{"compound": "ordered Hf0.5Ti0.5O2 (100)", "space_group": "P-421m", "system": "9.5 Å thin film", "method": "HSEsol", "theoretical smallest valence-to-conduction band gap at the same k-point [eV]": 4.545}
{"compound": "Mg3SSe2", "space_group": "P-3m1", "system": "Al-for-Mg substitution (next to 6 Se), x_Al = 16.7%", "method": "DFT (LDA)", "remark": "doubtful", "cell spin magnetic moment [μ_B]": 0.001, "maximum local spin moment [μ_B]": 0.000}
{"compound": "TiMgGeO5", "space_group": "Amm2", "system": "Cu-for-Mg substitution (site 2 of 2), site fraction 1/6", "method": "DFT-r2SCAN", "remark": "doubtful", "theoretical maximum bandgap in the neighbourhood of the Fermi energy [eV]": 1.323}
{"compound": "GaIn2AlAs4", "space_group": "P-42m", "system": "Fe-for-In substitution, site fraction 1/8", "method": "DFT-PBEsol", "remark": "doubtful: the moment doesn't fit the electron count, so bands are partly filled on this k-mesh", "cell spin magnetic moment [μ_B]": 3.963, "maximum local spin moment [μ_B]": 2.995}
{"compound": "Ni2PtFe3", "space_group": "C2/m", "method": "EAM (force field)", "lowest zone-centre optic mode frequency (negative when imaginary) [cm-1]": 113.6}
{"compound": "Ti2Te3S", "system": "sheet", "method": "DFT-r2SCAN", "remark": "doubtful", "work function [eV]": 4.97}
{"compound": "Ga3AlO6", "space_group": "R3", "system": "Zn substituting for Ga (site 1 of 3), 1 in 12", "experiment": "Al0.5Ga1.5O3 (alloy, monoclinic beta, C2/m): band gap = 5.15 eV (film, XPS energy loss onset)", "method": "DFT (LDA)", "theoretical maximum bandgap in the neighbourhood of the Fermi energy [eV]": 3.212, "theoretical electronic gap between occupied and empty levels [eV]": 0.000}
{"compound": "ordered NbAs0.5P0.5 (100)", "space_group": "Imm2", "system": "6.7 Å thin film", "method": "PET-OMAD-S (machine-learned potential)", "E_surf [J m-2]": 2.48}
{"compound": "K2ReI3Cl3", "space_group": "Fmm2", "method": "AM05", "maximum local spin moment [μ_B]": 2.316}
{"compound": "In3P2As", "space_group": "I-4m2", "system": "neutral As vacancy, 30-atom cell, from the pure elements", "method": "DFT-PBE", "remark": "doubtful", "defect formation enthalpy ΔH_f [eV]": 2.30}
{"compound": "Ga3V3N8", "space_group": "Pm", "system": "neutral V vacancy (site 1 of 3), 28-atom cell", "method": "revPBE", "cell spin magnetic moment [μ_B]": 0.959, "maximum local spin moment [μ_B]": 0.365}
{"compound": "potassium aurate", "space_group": "P21/c", "method": "DFT-r2SCAN", "remark": "doubtful: it includes the strain energy of another functional's geometry", "formation energy from the elements [eV/atom]": -0.75}
{"compound": "MoTaS4", "system": "Fe-for-Mo substitution in a sheet, x_Fe = 25%", "method": "DFT-PBEsol", "remark": "doubtful", "z_max − z_min of the atomic positions [angstrom]": 3.141, "average nearest-neighbor distance at the 6-coordinate dopant site [angstrom]": 2.292, "areal strain based on area per atom [%]": -1.607}
{"compound": "ordered Sn0.75Ge0.25O2", "space_group": "Cmmm", "system": "neutral Sn vacancy defect (site 1 of 2), supercell size: 24 atoms, reference: pure elements", "method": "MACE-MPA-0 (machine-learned potential)", "defect formation enthalpy ΔH_f [eV]": 10.95}
{"compound": "MoWS3Se", "space_group": "Cm", "method": "GLLB-SC", "directionally averaged hole effective mass (harmonic mean) [m_0]": 0.811}
{"compound": "zinc-blende InSb", "space_group": "F-43m", "system": "(110) surface, 11.5 Å film", "method": "PET-OMat-S (machine-learned potential)", "E_surf [J m-2]": 0.35}
{"compound": "HfSn2GeN4", "space_group": "Cm", "system": "Sb-for-Sn substitution (site 1 of 2), x_Sb = 12.5%", "method": "DFT-r2SCAN", "remark": "doubtful: the moment doesn't fit the electron count, so bands are partly filled on this k-mesh", "cell spin magnetic moment [μ_B]": 0.704, "maximum local spin moment [μ_B]": 0.057}
{"compound": "NiCo", "space_group": "Pmmn", "method": "DFT-PBEsol", "unit cell dimension a [angstrom]": 2.453, "b-axis length [angstrom]": 3.963, "c-axis lattice parameter [angstrom]": 4.273, "density [g/cm^3]": 9.404, "nearest-neighbor distance averaged over all atoms [angstrom]": 2.437, "minimum interatomic distance [angstrom]": 2.436}
{"compound": "wurtzite GaN", "space_group": "P63mc", "experiment": "volume = 11.52 Å³/atom (diffraction)", "method": "PET-OMat-S (machine-learned potential)", "volume [Å³ per atom]": 11.8}
{"compound": "Zn5MgO6", "space_group": "P3m1", "system": "N-for-O substitution (site 5 of 6), x_N = 16.7%", "method": "PBE0", "remark": "doubtful", "cell spin magnetic moment [μ_B]": 0.280, "maximum local spin moment [μ_B]": 0.210}
{"compound": "MnPTe3", "system": "Be-for-P substitution in a sheet, site fraction 1/6", "method": "DFT-r2SCAN", "remark": "doubtful: it includes the strain energy of another functional's geometry", "substitution energy E_sub [eV]": -0.68}
{"compound": "CuNbZrLi", "space_group": "Pmm2", "system": "neutral antisite Nb on the Li sublattice (next to 2 Cu, 2 Li, 6 Nb and 1 Zr), supercell size: 32 atoms", "method": "DFT-r2SCAN", "electronic DOS in a window of about ±0.4 eV centered on the Fermi energy [states/eV per atom]": 0.791}
{"compound": "Sn3TiS7Se", "space_group": "Cm", "system": "neutral antisite Se on the Sn sublattice (next to 6 S), supercell size: 24 atoms", "method": "PBEsol0", "theoretical maximum bandgap in the neighbourhood of the Fermi energy [eV]": 1.832, "theoretical electronic gap between occupied and empty levels [eV]": 1.832}
{"compound": "C15 CaAl2", "space_group": "Fd-3m", "system": "Pb substituting for Al, 1 in 32", "method": "PET-OMat-S (machine-learned potential)", "substitution energy E_sub [eV]": 0.33}
{"compound": "In2PAs", "space_group": "P3m1", "method": "HSE06@PBE", "theoretical band-gap energy [eV]": 0.75}
{"compound": "beta-AlGaO3 (100)", "system": "11.8 Å thin film", "method": "DFT (LDA)", "CBM depth below vacuum [eV]": 4.26}
{"compound": "Co2GeS2Se", "space_group": "P21", "system": "(001) surface, 5.5 Å film", "method": "DFT-PBE", "work function [eV]": 4.87}
{"compound": "AlBPN", "space_group": "P3m1", "method": "DFT-PBE", "volume [Å³ per atom]": 11.6}
{"compound": "Al4Ni3Co", "space_group": "Im-3m", "system": "neutral B in an interstitial position, supercell size: 32 atoms, reference: pure elements", "method": "DFT-PBEsol", "defect formation enthalpy ΔH_f [eV]": 2.54}
{"compound": "MoVN2", "space_group": "P-3m1", "system": "W-for-Mo substitution (site 2 of 2), site fraction 1/8", "method": "DFT-PBE", "electronic DOS in a window of about ±0.4 eV centered on the Fermi energy [states/eV per atom]": 0.475}
{"compound": "NiCo2Pt", "space_group": "P3m1", "method": "DFT-PBE", "electronic DOS in a window of about ±0.4 eV centered on the Fermi energy [states/eV per atom]": 0.964, "DOS spin polarization near E_F [%]": -57.68, "maximum local spin moment [μ_B]": 1.804}
{"compound": "Nb2LiNaO6", "space_group": "C2/c", "method": "DFT-PBEsol", "remark": "doubtful: the cell and its end members may not have kept one structure", "mixing enthalpy with respect to C2/c LiNbO3 and C2/c NaNbO3 [meV/atom]": -10.49}